DFT results

Compound; Space group; Method; Cell volume per atom [Å³/atom]; measured
tetragonal Bi2ZnB2O7 (bismuth zinc oxyborate); P-42_1m; HSE06+D3; 11.2; Bi2ZnB2O7 (Pba2): volume = 12.13 Å³/atom (293 K, diffraction)
trigonal Ca7BeV4O12; P3m1; HSE06 hybrid DFT; 12.1; -